Simulation summary

Task: estimate the optB88-vdW result for alpha-PbO2-type SnO2 [Pbcn].
Answer: theoretical bandgap energy 0.53 eV
When SnO2 (Pbcn) is measured, the band gap is 3.74 eV (film, optical transmission).

Q: What does HSE06@PBE give for trigonal CaCd2Sb2 [P-3m1] (remark: doubtful: the step to a band edge, which was taken from another method's bands, may not hold here)?
A: The theoretical bandgap energy is 0.53 eV.

Q: What does GW (G0W0 from PBE) give for wurtzite aluminum arsenide (in the GaAs lattice)?
A: The theoretical bandgap energy is 2.36 eV.
In experiments on unstrained AlAs (zinc blende, F-43m), the band gap is 2.2 eV (300 K).

Task: estimate the HSE06@PBE result for monoclinic SiGe [Pm] (uniaxial strain ε = +0.8% along [010]).
Answer: theoretical bandgap energy 0.79 eV
As measured, Si0.5Ge0.5 (alloy, amorphous) has an optical gap of 1.45 eV (film, hydrogenated a-Si,Ge:H, about 50 at.% Ge, glow discharge, Tauc plot).

Task: estimate the r2SCAN+D3(BJ) result for As2Se3 [C2/m] (on the lattice of As2Te3).
Answer: theoretical bandgap energy 0.36 eV
When unstrained As2Se3 (amorphous) is measured, the optical gap is 1.75 eV (approximate).

Q: What does GGA-PBEsol give for trigonal Cd2HgF6 [P-3m1] (ε_biax = +3% in the (0001) plane)?
A: The theoretical bandgap energy is 1.94 eV.

Task: estimate the HSE result for CdI2-type manganese(II) iodide (external pressure of 8 GPa) (remark: not the ground state).
Answer: theoretical bandgap energy 2.21 eV
Experiment gives MnI2 (P-3m1) a band gap of 4.4 eV (film, 1 layer, scanning tunnelling microscopy and spectroscopy).

Task: estimate the HSE result for monoclinic AlGaAs2 [Cm].
Answer: theoretical bandgap energy 1.54 eV

Task: estimate the r²SCAN result for orthorhombic Ta6NbC7 [Immm] (+2% (010) biaxial strain, out-of-plane dimension fixed).
Answer: theoretical bandgap energy 0.00 eV

Q: What does GLLB-SC give for Ge5SnN8 [F-43m]?
A: The theoretical bandgap energy is 2.34 eV.

Q: What does GGA-PBE give for TiTaSi2 [R-3m]?
A: The theoretical bandgap energy is 0.00 eV.

Q: What does HSE06@PBE give for calcite-type gallium borate [R-3c] (+2.4% (0001) biaxial strain, out-of-plane dimension fixed)?
A: The theoretical bandgap energy is 5.36 eV.

Task: estimate the HSE06@PBE result for tetragonal zinc oxide [P42/mnm] (+3% (001) biaxial strain, out-of-plane dimension fixed).
Answer: theoretical bandgap energy 2.42 eV
In the lab, unstrained ZnO (phase not stated) shows a band gap of 3.37 eV (direct, bulk, approximate).

Task: estimate the HSE06@PBE result for hexagonal Ga2TeSe [P-6m2] (external pressure of 1 GPa).
Answer: theoretical bandgap energy 0.70 eV
Experimentally, GaTe0.5Se0.5 (alloy, monoclinic, C2/m) has a band gap of 1.8 eV (nanostructure, photoluminescence).

Q: What does r²SCAN give for BaSr2Ti3O9 [P4/mmm] (-1.6% biaxial strain in the (001) plane)?
A: The theoretical bandgap energy is 2.22 eV.

Task: estimate the GGA-PBEsol result for rhombohedral VNbSiN [R3m] (external pressure of 1.5 GPa).
Answer: theoretical bandgap energy 0.00 eV